H2CdO2 [P-3m1, #164], uniaxial strain ε = -1.5% along [0001]
functional: PBE+D3(BJ)
wavenumber of the lowest-lying optical phonon at the Brillouin zone centre (negative if imaginary): 236.1 cm⁻¹
average high-frequency dielectric constant: 3.566
polarization-averaged long-wavelength refractive index: 1.888
ne − no: -0.213
experiment: unstrained H2CdO2 (P-3m1): refractive index = 1.7 (at 589 nm, along c)

4H-SiC [P63mc]
functional: PBE0@PBE
computed lowest direct band-gap energy E_dir: 5.079 eV
experiment: SiC (cubic, F-43m): smallest direct gap = 6.0 eV (300 K)

InNiPdCu [F-43m, #216]
functional: PBE
cell volume per atom: 15 Å^3/atom

ZrCdF6 [R-3m, #166]
functional: PBEsol
cell parameter a: 3.808 Å
c lattice constant: 18.87 Å
ρ: 6.676 g cm⁻³
average nearest-neighbour interatomic distance: 2.189 Å

Sn4Pt [Ccce, #68], uniaxial strain ε = +3% along [001]
functional: r2SCAN
remark: doubtful: the k-mesh, or the interpolation on it, may be too coarse
total energy per atom referenced to zero strain: 7.563 meV/atom
axial stress under uniaxial loading (tensile positive): 3.385 GPa

alpha-LiGaO2 [R-3m], +1.2% uniaxial strain along [11-20]
functional: PBEsol
c lattice constant: 14.41 Å
ρ: 5.061 g cm⁻³
average nearest-neighbour interatomic distance: 2.027 Å
minimum first-shell coordination distance d_min of O: 1.995 Å
maximum distance from O to its first-shell neighbors: 2.154 Å
average transverse strain: -0.266 %
experiment: unstrained LiGaO2 (orthorhombic, class 2mm, Pna21): density = 4.19 g/cm³; unstrained LiGaO2 (α, trigonal, R-3m): a = 2.911, c = 14.47 Å

CrTa3N4 [C2/m, #12], external pressure of 10 GPa
functional: PBEsol
density of states N(E) averaged over approximately EF ± 0.4 eV: 0.362 states/eV per atom

ZrO2 [P42/nmc, #137], uniaxial strain ε = +2% along [001]
functional: PBEsol
remark: without LO-TO splitting
maximum zone-center phonon frequency (no LO-TO splitting): 638 cm⁻¹
experiment: unstrained ZrO2 (tetragonal, P42/nmc): highest zone-centre phonon = 648 cm⁻¹ (powder, Raman spectroscopy)